First-principles data

r²SCAN+rVV10 gives In(NO3)2F (C2/m) a ΔEf of -0.83 eV/atom.
r²SCAN predicts that Hf2SbN2 (P-3m1) has a ΔEf of -1.47 eV/atom.
When CaNb2O6 (Pbcn) is measured, the formation enthalpy is -2664 kJ/mol (powder, 298.15 K). r²SCAN gives CaNb2O6 (P-3) a ΔEf of -3.09 eV/atom.
r²SCAN gives KNi3HgS2 (R-3m) a ΔEf of -0.52 eV/atom.
r²SCAN predicts that Ga4SiP2S (I-4) has a ΔEf of -0.42 eV/atom.
PBEsol gives ScNbB4 (P6/mmm) a ΔEf of -0.95 eV/atom.
r²SCAN gives Li2Ti2CO2 (P-3m1) a ΔEf of -1.81 eV/atom.
Experimentally, GeS (Pnma) has a formation enthalpy of -69 kJ/mol (orthorhombic). HSE06 predicts that orthorhombic germanium monosulfide (Pnma) has a ΔEf of -0.24 eV/atom.
r²SCAN gives LiTl2GaF6 (R-3m) a ΔEf of -2.62 eV/atom.
r²SCAN+rVV10 predicts that β-sodium gallate has a ΔEf of -2.09 eV/atom.
r²SCAN gives La2CI (R-3m) a ΔEf of -0.90 eV/atom.
r²SCAN gives Li2PtP (P6_3/mmc) a ΔEf of -0.80 eV/atom.
r²SCAN gives Ta2BS2 (P-3m1) a ΔEf of -1.06 eV/atom.
HSE06 gives BaLa2O4 (Pnma) a ΔEf of -3.25 eV/atom.
r²SCAN predicts that NdCuOTe (P4/nmm) has a ΔEf of -2.00 eV/atom.
r²SCAN+rVV10 gives LiSiBO4 (R-3) a ΔEf of -2.56 eV/atom.
r²SCAN gives AgPb2Hg2O6 (C2/m) a ΔEf of -0.61 eV/atom.
r²SCAN gives LuCo4B4 (P4_2/n) a ΔEf of -0.44 eV/atom.
HSE06 predicts that RaTiO3 (P63/mmc) has a ΔEf of -3.02 eV/atom.
r²SCAN+D4 gives mercury(II) metavanadate (C2/m) a ΔEf of -2.09 eV/atom.
r²SCAN gives ThCoBeGa2 (I4mm) a ΔEf of -0.35 eV/atom.
r²SCAN+D4 gives NOBrF6 (P1) a ΔEf of -0.84 eV/atom.
r²SCAN predicts that MgZr2N3 (C2/c) has a ΔEf of -1.72 eV/atom.
r²SCAN predicts that HgGaF4 (P-1) has a ΔEf of -2.37 eV/atom.
r²SCAN gives LiPt2Pb3 (R3m) a ΔEf of -0.35 eV/atom.
r²SCAN+rVV10 predicts that BaLuCuS3 (Cmcm) has a ΔEf of -1.98 eV/atom.
r²SCAN predicts that HfNb4Mo (P-3m1) has a ΔEf of 0.03 eV/atom.
r²SCAN+rVV10 predicts that BaCd2 (Fd-3m) has a ΔEf of -0.32 eV/atom.
r²SCAN+rVV10 predicts that K3Pd2As4 (Amm2) has a ΔEf of -0.45 eV/atom.
r²SCAN+rVV10 gives Li2CuBr2Cl (P3m1) a ΔEf of -1.37 eV/atom.
r²SCAN predicts that Re3Al (P63/mmc) has a ΔEf of -0.02 eV/atom.
r²SCAN+rVV10 predicts that Cs2SnCl4 (I4/mmm) has a ΔEf of -1.87 eV/atom.